{"compound": "(11-20) ordered SnS0.5Se0.5 surface", "space_group": "No. 166", "system": "8.3-Å-thick slab", "method": "DFT-PBE", "theoretical smallest direct gap [eV]": 0.874}
{"compound": "(001) alpha-cristobalite SiO2 surface", "system": "12.4-Å-thick slab", "method": "DFT-PBE", "theoretical smallest direct gap [eV]": 3.757, "observed": "bulk SiO2 (P42/mnm): optical gap = 8.75 eV (single crystal, 290 K, optical absorption threshold)"}
{"compound": "Bi2SSeTe", "space_group": "No. 160", "system": "2D sheet, 1 ML", "method": "PBE+D3(BJ)", "theoretical smallest direct gap [eV]": 1.160}
{"compound": "ordered Ga0.5Al0.5As", "system": "(11-20)-oriented slab, approximately 10 Å thick, {110} in cubic notation, with phosphorus replacing the outermost arsenic", "method": "r²SCAN+D3(BJ)", "theoretical smallest direct gap [eV]": 1.371}
{"compound": "Li2TeO3", "space_group": "No. 15", "method": "HSE06@PBE", "theoretical smallest direct gap [eV]": 4.837}
{"compound": "Ge2Sc2Se5", "space_group": "No. 164", "system": "2D sheet, 1 ML", "method": "DFT-HSE06", "theoretical smallest direct gap [eV]": 1.391}
{"compound": "Sr2ZrSnO6", "space_group": "No. 87", "method": "HSE06@PBE", "theoretical smallest direct gap [eV]": 5.697}
{"compound": "Mg2ZnSi3N6", "space_group": "Cm", "method": "HSE06@PBE", "theoretical smallest direct gap [eV]": 2.600}
{"compound": "(11-20) GaAlNP surface", "space_group": "No. 156", "system": "8.9-Å-thick slab", "method": "DFT (LDA)", "theoretical smallest direct gap [eV]": 0.469}
{"compound": "WS2", "space_group": "P63/mmc", "system": "sheet, 2 layers", "method": "DFT-PBE", "theoretical smallest direct gap [eV]": 1.891, "observed": "bulk WS2 (P63/mmc): smallest direct gap = 1.98 eV (300 K, A exciton transition energy, exciton binding not added)"}
{"compound": "Sc3In2N5", "space_group": "C2/m", "method": "DFT (LDA)", "theoretical smallest direct gap [eV]": 1.404}
{"compound": "ilmenite-type LiTaO3", "space_group": "No. 148", "method": "HSE06@PBE", "theoretical smallest direct gap [eV]": 6.272, "observed": "LiTaO3 (R3c): smallest direct gap = 4.9 eV (298 K)"}
{"compound": "(10-11) hexagonal La2O2S surface", "system": "6.2-Å-thick slab", "method": "DFT-PBEsol", "theoretical smallest direct gap [eV]": 3.210}
{"compound": "In6AsP2Sb3", "space_group": "P31m", "system": "(10-10) surface, 20.1 Å film", "method": "B3LYP+D4", "remark": "doubtful: the step to a band edge, which was taken from another method's bands, may not hold here", "theoretical smallest direct gap [eV]": 0.760}
{"compound": "β-Ge3N4", "space_group": "P63/m", "method": "DFT-PBE", "theoretical smallest direct gap [eV]": 2.166}
{"compound": "AlBNP", "space_group": "No. 156", "method": "DFT-r2SCAN", "theoretical smallest direct gap [eV]": 1.660}